{"compound": "Sr19Al9N9", "space_group": "C2/m", "method": "r²SCAN+rVV10", "incompressibility [GPa]": 36}
{"compound": "CaWO4", "space_group": "I41/a", "method": "DD-RSH-CAM with spin-orbit coupling", "theoretical bandgap [eV]": 7.31}
{"compound": "ZnAlAsS", "space_group": "R3m", "method": "r²SCAN+rVV10", "ΔE_f [eV per atom]": -0.79}
{"compound": "Mg3MnO4", "space_group": "I4/mmm", "system": "(100) surface", "method": "r²SCAN+U", "energy change upon H2O adsorption on a metal or metalloid ion [eV]": -0.65, "energy change upon NH3 adsorption on a metal or metalloid ion [eV]": -0.64, "relative energy of adsorption ΔE_ad(H2O) − ΔE_ad(NH3) at a surface metal or metalloid ion [eV]": -0.02}
{"compound": "MnP-type PdSi", "space_group": "Pnma", "system": "(011) facet", "method": "r2SCAN", "E_vac − E_F [eV]": 4.81}
{"compound": "Na2Ti3O7", "space_group": "P21/m", "method": "PBEsol", "atomic volume [Å^3/atom]": 12.0, "experiment": "volume = 12.16 Å³/atom (diffraction)"}
{"compound": "CrO2", "space_group": "Pnma", "system": "(201) facet", "method": "r2SCAN", "E_vac − E_F [eV]": 6.16}
{"compound": "CuFeO3", "space_group": "R-3", "method": "a learned potential, on slabs that it relaxed and DFT didn't", "⟨γ⟩_Wulff (MLIP-relaxed slabs, not DFT-relaxed) [J/m^2]": 0.94, "surface area share of the dominant form in the equilibrium morphology (slabs relaxed by ML potential, not DFT) [%]": 30, "Wulff shape flatness (MLIP-relaxed slabs, no DFT relaxation)": 1.37, "elongation of the Wulff polyhedron based on surface slabs relaxed by a machine-learned force field instead of DFT": 1, "sphericity Ψ of the Wulff construction from slabs optimized with a machine-learned interatomic potential and not with DFT": 0.94}
{"compound": "Sc4In2N", "space_group": "I4/mmm", "method": "r²SCAN+rVV10", "incompressibility [GPa]": 84}
{"compound": "Y3CuO6", "space_group": "P-1", "system": "(1-10) facet", "method": "r2SCAN", "IP [eV]": 6.10}
{"compound": "CsSmZnTe3", "space_group": "Cmcm", "method": "HSE06", "mass density [g/cm³]": 5.30, "energy above the lowest-energy combination of other phases [meV per atom]": -15, "experiment": "density = 5.575 g/cm³ (orthorhombic, 153 K, calculated from X-ray cell)"}
{"compound": "wurtzite HgTe", "method": "r²SCAN+rVV10", "atomic volume [Å^3/atom]": 34.8, "experiment": "HgTe (F-43m): volume = 33.70 Å³/atom (diffraction)"}
{"compound": "TlGaF6", "space_group": "R-3", "method": "r²SCAN+rVV10", "theoretical E_g (direct) [eV]": 3.72}
{"compound": "Fe2BP3O12", "space_group": "P63/m", "method": "r²SCAN+U", "shear elastic modulus [GPa]": 47, "Young's modulus E [GPa]": 117}
{"compound": "Pd4Se", "space_group": "P-421c", "method": "RPBE", "RPBE adsorption energy of H [eV]": -0.39, "RPBE-calculated adsorption energy E_ads for OH [eV]": 0.61, "difference in adsorption energy (H minus OH) calculated with the RPBE functional [eV]": -1.00}
{"compound": "Sc2Ni4Ga3", "space_group": "Cmce", "method": "r2SCAN", "net magnetic moment μ [Bohr magnetons per atom]": 0.00}
{"compound": "CuAl3As2Se2", "space_group": "P-4m2", "method": "r²SCAN+rVV10", "mass density [g/cm³]": 4.27, "energy above the lowest-energy combination of other phases [meV per atom]": 10, "energy of cohesion [eV per atom]": 4.02}
{"compound": "AlSiCN", "space_group": "Pmn21", "method": "r2SCAN", "theoretical E_g (direct) [eV]": 4.22}
{"compound": "ZrNi4Pd", "space_group": "F-43m", "method": "r2SCAN", "maximum atomic magnetic moment μ_max [μB]": 0.38, "magnetization [T]": 0.19, "abs(P(E_F)) [%]": 59, "ferromagnetic stabilization energy relative to the lowest competing magnetic order [meV per magnetic atom]": 5}
{"compound": "LaMn6Sn6", "space_group": "P6/mmm", "method": "r2SCAN", "ΔE_f [eV per atom]": -0.19}
{"compound": "Ca24AuHf3O32", "space_group": "P4/mmm", "method": "r2SCAN", "mass density [g/cm³]": 4.24, "energy above the lowest-energy combination of other phases [meV per atom]": 23, "energy of cohesion [eV per atom]": 5.89}
{"compound": "MnSc2O4", "space_group": "Fd-3m", "system": "neutral oxygen-site vacancy (V_O), O-rich chemical potentials", "method": "r²SCAN+U", "ΔE_f [eV]": 6.76}
{"compound": "W24Mo7Sn", "space_group": "Fm-3m", "system": "(331) facet", "method": "PBEsol", "γ_surf [J/m^2]": 3.46}
{"compound": "La2HfSe5", "space_group": "Pnma", "method": "r2SCAN", "incompressibility [GPa]": 69}
{"compound": "alpha-MnMoO4-type CrVO4", "space_group": "C2/m", "method": "r²SCAN+U", "theoretical energy gap E_g of the lithium-filled host [eV]": 0.99}
{"compound": "Bi2O2Se", "space_group": "I4/mmm", "system": "zirconium-for-bismuth substitution (Zr_Bi)", "method": "a hydrogen-like model (on r²SCAN's band mass)", "remark": "a hydrogen-like estimate", "HSE06-calculated depth ΔE of the deepest defect level from the closer of E_c and E_v [eV]": 0.00, "HSE06 depth of the Zr donor level below the CBM [eV]": 0.00}
{"compound": "Y3TaO7", "space_group": "C2221", "method": "HSE06", "ΔE_f [eV per atom]": -3.56}
{"compound": "Tm3AsS2", "space_group": "Immm", "method": "r2SCAN", "ΔE_f [eV per atom]": -2.10}
{"compound": "PdSbSe", "space_group": "P213", "method": "r2SCAN", "shear elastic modulus [GPa]": 36, "Young's modulus E [GPa]": 95}
{"compound": "BaVO3", "space_group": "P1", "method": "r²SCAN+U", "theoretical bandgap [eV]": 0.69}
{"compound": "CrSe2", "space_group": "P-3m1", "method": "r²SCAN+rVV10", "exfoliation energy [meV/Å^2]": 29.6}
{"compound": "CuAu-I ordered InGaAs2", "space_group": "P-4m2", "method": "r²SCAN+rVV10", "crystal elongation from the Wulff construction": 1, "ECS flatness": 1, "Wulff area fraction of the main facet family [%]": 63, "area-weighted mean surface energy from the Wulff construction [J/m^2]": 0.752, "5 nm particle formation energy [eV per atom]": -0.224, "sphericity Ψ of the equilibrium particle shape": 0.92}